Computed values

| formula | symmetry | system | functional | remark | result | experiment |
|---|---|---|---|---|---|---|
| TaGaSeCl4 | C2 | - | GGA-PBEsol | - | calculated E_g (direct) 1.784 eV | - |
| Cu2HgSnSTe3 | Cm | 3 GPa | HSE | doubtful | calculated E_g (direct) 0.571 eV | - |
| MgGeN2 | R3m | +3% (10-10) biaxial strain, out-of-plane dimension fixed | HSE | - | calculated E_g (direct) 1.101 eV | MgGeN2 (Pna21): band gap = 4.28 eV (film, optical transmittance) |
| ordered Mg0.5Cd0.5O | R3m | - | mBJ | - | calculated E_g (direct) 2.403 eV | - |
| chloromagnesite (MgCl2) | - | +3.6% [1-100]/[11-20] shear strain | SOGGA11-X | - | calculated E_g (direct) 8.884 eV | unstrained MgCl2 (R-3m): band gap = 9.2 eV |
| Zn6S5Se | R3m | - | LDA | - | calculated E_g (direct) 1.408 eV | - |
| InVO4-V | - | (001) in-plane biaxial strain of +1.5% | DD-RSH-CAM | - | calculated E_g (direct) 3.974 eV | - |
| NaCdPO4 | I-4 | +3% biaxial strain in the (100) plane | DD-RSH-CAM | - | calculated E_g (direct) 8.229 eV | - |
| ScYN2 | Pmmn | - | HSE12 | - | calculated E_g (direct) 1.330 eV | - |
| Y2S2Se | Immm | - | r²SCAN | - | calculated E_g (direct) 2.628 eV | - |
| ordered Mg0.2Hg0.8S | I-4m2 | - | r²SCAN | - | calculated E_g (direct) 0.383 eV | - |
| ordered CdS0.5Te0.5 | I-42d | - | optPBE-vdW | - | calculated E_g (direct) 0.565 eV | - |
| Na2MgZrTe4 | P2/m | - | HSE | - | calculated E_g (direct) 0.741 eV | - |
| Cs4Na2Li2TeSe3 | Fmm2 | at 6 GPa | B3LYP | - | calculated E_g (direct) 3.598 eV | - |
| BeHgZnS3 | Imm2 | -0.75% biaxial strain in the (100) plane | ωB97X | - | calculated E_g (direct) 7.185 eV | - |
| NaZnSeH | R-3m | +1.5% biaxial strain in the (11-20) plane | PBEsol+D3(BJ) | - | calculated E_g (direct) 1.953 eV | - |
| In4AlAs4Sb | R3m | +1.5% shear strain between [1-100] and [11-20] | HSE | - | calculated E_g (direct) 0.469 eV; E_strain 0.681 meV per atom; shearing stress 0.509 GPa | - |
| Rb2InBiI6 | R-3 | - | HISS+SOC | doubtful: the gap is so narrow that the bands may be crossed or inverted | calculated E_g (direct) 0.119 eV | - |
| ordered Ga0.5Al0.5N | Pmmn | 8 GPa | r2SCAN+D3(BJ) | - | calculated E_g (direct) 3.277 eV | - |
| Ga5AlP4As2 | P3m1 | +2% strain along the [11-20] axis, no transverse cell relaxation | M06-SX | - | calculated E_g (direct) 1.616 eV | - |
| CdCN2 | I-42d | - | revM11 | - | calculated E_g (direct) 9.153 eV | - |
| KAlSbH | R3m | (0001) in-plane biaxial strain of -1% | r²SCAN | - | calculated E_g (direct) 2.518 eV | - |
| NaAlHfO4 | I-4 | using the NaAlVO4 cell parameters | HSE | - | calculated E_g (direct) 6.269 eV | - |
| Ba2PdH4 | I4/mmm | - | DD-PBE0 | - | calculated E_g (direct) 2.659 eV | - |